With PBE, we obtain for V4TiCN4 in #156 (on the lattice of W4TiCN4) a near-Fermi-level density of states (DOS, window half-width ≈ 0.2 eV) of 0.459 states/eV per atom, a spin polarization near EF of -19.40 % and a maximum local spin moment of 0.494 Bohr magnetons.
With r2SCAN, we obtain for ordered Ga0.5Al0.5N in #156 (P3m1 order with 12% unlike pairs) (remark: doubtful: it includes the strain energy of another functional's geometry) a ΔE relative to the P3m1 ordered structure (25% unlike pairs) of -0.075 meV/atom.
With PET-OMAD-S (machine-learned potential), we obtain for Ru2N in #141 a formation energy from the elements of 0.42 eV per atom.
Calculations on indium monoselenide (InSe) in #140 (on the lattice of InTe) with PBE yield a calculated energy gap of 0.24 eV. In experiments on unstrained InSe (R3m), the band gap is 1.26 eV (300 K, Photoluminescence).
Calculations on ordered Sn1.5Ge0.5SiN4 in #6 (+0.75% biaxial strain in the (100) plane) with PBE0@PBE yield a calculated min. direct gap of 3.236 eV.
Calculations on ScYAlN3 in P3m1 with rev-vdW-DF2 yield a calculated min. direct gap of 2.566 eV.
With PBEsol+D3, we obtain for AlBN2 in #115 (+2% biaxial strain in the (100) plane) an E_strain of 13.14 meV/atom and an average in-plane stress (tensile positive) of 12.71 GPa.
With PBE, we obtain for Ca2Co3Si4 in Ibam a V/N of 16.2 Å3/atom.
With LDA, we obtain for LuZn3PAs2 in #187 a lattice parameter a of 4.324 Å, a c-axis length of 10.21 Å, a crystallographic density Dx of 5.540 g/cc, a mean nearest-neighbour (NN) spacing of 2.354 Å, a shortest bond length from Lu to its first coordination sphere of 2.497 Å and a longest Lu bond length in the first coordination shell of 2.497 Å.
With WC, we obtain for Cr2WHfN4 in #156 (remark: doubtful) a calculated energy gap of 0.00 eV.
With GW (G0W0 from PBE), we obtain for wurtzite zinc telluride a calculated energy gap of 2.30 eV. Measurements on ZnTe (P63mc) find a band gap of 2.3 eV (nanostructure, micro-photoluminescence of single nanowires at room temperature).
Calculations on 3C-silicon carbide in #216 with PET-MAD-S 1.6 (machine-learned potential) yield an energy difference ΔE with respect to the R3m phase of -3.23 meV/atom.